DFT results

rutile manganous fluoride [P42/mnm], geometry: r2SCAN+U by r²SCAN+U with independent particles and G0W0's gap -> ε∞ 2.15 [expt.: electronic permittivity = 2.25 (rutile, single crystal, along c, infrared reflectivity)]
anosovite-type tritantalum pentanitride by PBE+D3 -> ΔEf -1.07 eV atom⁻¹ [expt.: formation enthalpy = -849.8 kJ/mol (powder, high-temperature oxide melt drop solution calorimetry)]
olivine-type Mg2GeSe4 by r²SCAN+D4 -> ΔEf -1.01 eV atom⁻¹
Ta4AlC3 MAX phase by DFT (PBEsol) -> isotropic shear modulus 160 GPa, orientation-averaged Young's modulus 395 GPa, orientation-averaged Poisson's ratio 0.236, elastic tensor component C11 465 GPa, elastic tensor component C12 159 GPa, elastic tensor component C13 153 GPa [expt.: shear modulus = 132 GPa (β, 413 MAX phase), Young's modulus = 324 GPa (β, 413 MAX phase), Poisson's ratio = 0.23 (β)]
H3PO4 [P21/c] by PBE+D3 -> a-axis lattice constant 5.826 angstrom, b-axis lattice constant 4.780 angstrom, cell length c 11.673 angstrom, ∠(a, c) 95.85 deg
Pd2In3 [P-3m1] by DFT (r2SCAN) -> ΔEf -0.55 eV atom⁻¹ [expt.: formation enthalpy = -276.1 kJ/mol (powder, 320 K, tin solution calorimetry)]
NiAs-type manganese monoarsenide by DFT (PBEsol) -> volume per atom 14.7 Å^3/atom [expt.: MnAs (Pnma): volume = 16.73 Å³/atom (diffraction)]
cassiterite (tin(IV) oxide) by RPBE -> elastic tensor component C33 358 GPa, elastic tensor component C44 80.6 GPa, elastic tensor component C66 167 GPa [expt.: C33 = 449.6 GPa (cassiterite (rutile structure), 298 K), C44 = 103.1 GPa (cassiterite (rutile structure), 298 K), C66 = 207.4 GPa (single crystal)]
brannerite-type magnesium metavanadate [C2/m] by r²SCAN0 -> a-axis lattice constant 9.242 angstrom, b-axis lattice constant 3.436 angstrom, cell length c 6.762 angstrom, ∠(a, c) 109.73 deg [expt.: a = 9.279, b = 3.502, c = 6.731 Å (powder, X-ray diffraction, on the paper's own axes)]
GdPt [Pnma] by AM05 -> volume per atom 21.9 Å^3/atom [expt.: volume = 22.25 Å³/atom (diffraction)]
CdI2-type zirconium(IV) selenide by r²SCAN+D3 -> ΔEf -1.57 eV atom⁻¹
SnF4 (stannic fluoride) [I4/mmm] by revPBE+D3 -> volume per atom 14.4 Å^3/atom [expt.: volume = 13.01 Å³/atom (diffraction)]